| formula | space group | system | theory | remark | result | observed |
|---|---|---|---|---|---|---|
| monoclinic CoRhAs₂S₂ | P2₁, no. 4 | - | DFT-PBEsol | - | average volume per atom 15 Å^3/atom | - |
| TiSi2-type titanium digermanide(001) surface | - | 10.9 Å thick | DFT (LDA) | - | workfunction 4.3 eV | - |
| tetragonal Li₂YLuPt₂Ge₂ | P-4m2, no. 115 | - | DFT-HSE06 | - | energy of mixing ΔE_mix (reference states: LiLuPtGe and LiYPtGe, both in space group F-43m) 0.12 meV per atom | - |
| full-Heusler TiRu₂Si(110) surface | - | 10.5 Å thick | HISS | - | calculated bandgap 0.0 eV | bulk TiRu2Si (Fm-3m): band gap = 0.24 eV (polycrystal) |
| orthorhombic Sr₃Pd₆Sn₃As₂P | Fmm2, no. 42 | - | DFT-r2SCAN | - | average nearest-neighbor distance around As (CN = 5) 2.608 Å | - |
| Pt3NiAl2 | C2/m | Ag substituting for Pt (next to 6 Al, 2 Ni and 4 Pt), 1 in 18 | DFT-HSE06 | - | ΔE_sub 1.7 eV | - |
| monoclinic Lu₂TiSiO₇ | Cm, no. 8 | N incorporated on the O sublattice (site 3 of 5), 1 of 21 replaced | HLE17 | doubtful | calculated largest gap near EF 1.653 eV | - |
| tetragonal ordered Cs₀.₅K₀.₅MgSb | P4mm, no. 99 | - | AM05 | - | electron effective mass m* 0.28 m_e | - |
| tetragonal Ti₃SnC | P4/mbm, no. 127 | - | PET-MAD-S 1.6 (machine-learned potential) | doubtful | GH 55.53 GPa; Young's modulus E in the Hill approximation 147.3 GPa; C11 233.3 GPa; C12 95.24 GPa; C13 95.91 GPa; C33 232.2 GPa | - |
| hexagonal CaHgSn(10-10) surface | P6₃mc, no. 186 | 12.5 Å thick | DFT-HSE06 | - | calculated bandgap 0.0 eV | - |
| orthorhombic Ti₄Al₃ | Cmmm, no. 65 | - | TM | - | electronic DOS in a window of about ±0.4 eV centered on the Fermi energy 0.674 states/eV per atom | - |
| rhombohedral Sc₄S(10-11) surface | R-3m, no. 166 | 5.8 Å thick | HSE12s | doubtful: it includes the strain energy of another functional's geometry | γ_surf 0.9 J/m² | - |
| ZnCd3STe3 | R3m | - | DFT-PBEsol | - | energy of mixing ΔE_mix (reference states: Cd₄STe₃ and Zn₄STe₃, both in space group P-43m) 6.127 meV per atom | - |
| hexagonal Zr₂S | P6₃/mmc, no. 194 | neutral S-site vacancy, 24-atom host supercell, S-rich regime | PET-OMat-S (machine-learned potential) | - | defect formation enthalpy ΔHf 4.1 eV | - |
| Ti2TaMo3 | P3m1 | (11-20) surface, 6.8 Å film | r2SCAN+SOC | - | electronic DOS in a window of about ±0.2 eV centered on the Fermi energy 1.050 states/eV per atom | - |
| monoclinic BaSrRhO₃(100) surface | C2/m, no. 12 | 19.6 Å thick | DFT-PBEsol | - | workfunction 2.2 eV | - |
| monoclinic Ca₅LaN₄ | C2/m, no. 12 | - | WC | - | electronic DOS in a window of about ±0.2 eV centered on the Fermi energy 0.224 states/eV per atom | - |
| BeCu3Se2Te2 | C2 | - | PET-MAD-S 1.6 (machine-learned potential) | - | average volume per atom 22 Å^3/atom | - |
| orthorhombic selenium dioxide (SeO₂) | Pmc2₁, no. 26 | Sb incorporated on the Se sublattice (site 2 of 2), 1 of 8 replaced | HSE03 | - | calculated largest gap near EF 1.966 eV; calculated ε(lowest unoccupied) − ε(highest occupied) 1.209 eV; total spin moment per cell 1 μ_B; largest on-site spin moment 0.334 μ_B | - |
| trigonal WSi₂C₃ | P3m1, no. 156 | N incorporated on the C sublattice (next to 4 Si), 1 of 12 replaced | AM05 | - | electronic DOS in a window of about ±0.4 eV centered on the Fermi energy 0.353 states/eV per atom | - |
| Y2CoNiB2N2 | P-4m2 | Cd substituting for Co, 1 in 4 | r2SCAN+rVV10 | - | ΔE_sub 2.5 eV | - |
| monoclinic BaCaFeN₂(010) surface | C2/m, no. 12 | 4.9 Å thick | PBEsol+SOC | not the ground state | electronic DOS in a window of about ±0.2 eV centered on the Fermi energy 0.494 states/eV per atom; largest on-site spin moment 1.308 μ_B; magnitude of the largest atomic orbital magnetic moment 0.035 μ_B | - |
| NbGe2 | P3212 | Au substituting for Ge, 1 in 18 | DFT-HSE06 | - | ΔE_sub 0.9 eV | - |
| Nb2C | P-3m1 | Zr substituting for Nb, 1 in 18 | DFT (LDA) | doubtful: it includes the strain energy of another functional's geometry | ΔE_sub -0.1 eV | - |